First-principles data

Within r2SCAN meta-GGA, Cu6Si2O7 in C2/m is found to have a mean atomic volume of 11 Å³/atom.
Within r2SCAN meta-GGA, Sr₂MgBN₃ in P4/mmm is found to have a mean atomic volume of 16 Å³/atom.
Pd₂Fe₂Co₃ in R3m was studied in SevenNet-0 (machine-learned potential), where its mean atomic volume equals 13 Å³/atom.
Y₄SnTe₄ in C2/m (-0.75% (100) biaxial strain) was studied in r2SCAN meta-GGA, where its mean atomic volume equals 33 Å³/atom.
Ta₂TiSiC₄ in P3m1 (+2% (101̄0) biaxial strain) was studied in AM05, where its mean atomic volume equals 13 Å³/atom.
ScTaO₄ (scandium tantalate) in Cmmm (uniaxial [010] strain of -1%) was studied in DFT (PBEsol), where its mean atomic volume equals 12 Å³/atom.
Ag₅Zn₃ in Amm2 was studied in PET-OMat-S (machine-learned potential), where its mean atomic volume equals 17 Å³/atom.
CSe₂ (carbon diselenide) in Pbcn was studied in r2SCAN+D3(BJ), where its mean atomic volume equals 30 Å³/atom.
Within rev-vdW-DF2, SnTaMoS₆ in P3m1 is found to have a mean atomic volume of 20 Å³/atom.
Within r2SCAN meta-GGA, Ti₂V₂C₃ in C2/m is found to have a mean atomic volume of 11 Å³/atom.
In the lab, unstrained ZnV2O4 (Fd-3m) shows a volume of 10.62 Å³/atom (diffraction). Within SevenNet-l3i5 (machine-learned potential), ZnV2O4 in I41/amd (+1% biaxial strain in the (001) plane) is found to have a mean atomic volume of 11 Å³/atom.
Within DFT (PBEsol), HfZrTiN₃ in Cm is found to have a mean atomic volume of 11 Å³/atom.
Within r2SCAN meta-GGA, BeCdSnO₄ in I4̄ is found to have a mean atomic volume of 13 Å³/atom.
Within MS0, Mn₂N (dimanganese nitride) in Pnnm (+1% (001) biaxial strain) is found to have a mean atomic volume of 10 Å³/atom.
Within SevenNet-l3i5 (machine-learned potential), Pb₂SnHg₂Se₅ in R3m is found to have a mean atomic volume of 27 Å³/atom.
Ba₅Bi₂OSe in P4/mmm was studied in r2SCAN meta-GGA, where its mean atomic volume equals 38 Å³/atom.
Fe₃Co₃Ni in Fmm2 was studied in EAM (force field), where its mean atomic volume equals 11 Å³/atom.
Within HSE06 hybrid DFT, Sc₃SnC₂ in P6₃/mmc is found to have a mean atomic volume of 17 Å³/atom.
Ca₄Ag₃Ge in R3̄m (uniaxial [112̄0] strain of +0.8%) was studied in SevenNet-l3i5 (machine-learned potential), where its mean atomic volume equals 25 Å³/atom.
As measured, unstrained LaCuGa3 (I4mm) has a volume of 19.17 Å³/atom (293 K, diffraction). Within DFT (PBEsol), LaCuGa3 in I4mm (+2% uniaxial strain along [110]) is found to have a mean atomic volume of 19 Å³/atom.
YCuSTe in R3̄m was studied in rev-vdW-DF2, where its mean atomic volume equals 24 Å³/atom.
Nb₅W in Cmmm was studied in optB88-vdW, where its mean atomic volume equals 18 Å³/atom.
Within BLYP, In₂STe₂ in Imm2 is found to have a mean atomic volume of 39 Å³/atom.
MgSb₂ in Cmce was studied in r2SCAN meta-GGA, where its mean atomic volume equals 29 Å³/atom.
Within DFT-LDA, MgMnSe₂ in P4/mmm (under an applied pressure of 5 GPa) (remark: not the ground state) is found to have a mean atomic volume of 17 Å³/atom.
Within PET-OMat-S (machine-learned potential), NbIr₂ in Fd3̄m is found to have a mean atomic volume of 16 Å³/atom.
1T-hafnium ditelluride (-3.6% (0001) biaxial strain) was studied in DFT-LDA, where its mean atomic volume equals 26 Å³/atom.
Within HSE06 hybrid DFT, Zr4C3P in R-3m is found to have a mean atomic volume of 14 Å³/atom.
Within PET-OMat-S (machine-learned potential), Cs₂InCl₅ in P4/mmm (uniaxial [100] strain of -1%) is found to have a mean atomic volume of 38 Å³/atom.
Within HSE06 hybrid DFT, Co₃AgAl₄ in P4/mmm (under an applied pressure of 1.5 GPa) is found to have a mean atomic volume of 12 Å³/atom.
Measurements on HfN (Fm-3m) find a volume of 11.53 Å³/atom (diffraction). HfN (hafnium nitride) in P6₃/mmc was studied in PET-OMAD-S (machine-learned potential), where its mean atomic volume equals 11 Å³/atom.
Within DFT (PBEsol), GeSi₁₃ in Cm (under an applied pressure of 0.5 GPa) is found to have a mean atomic volume of 20 Å³/atom.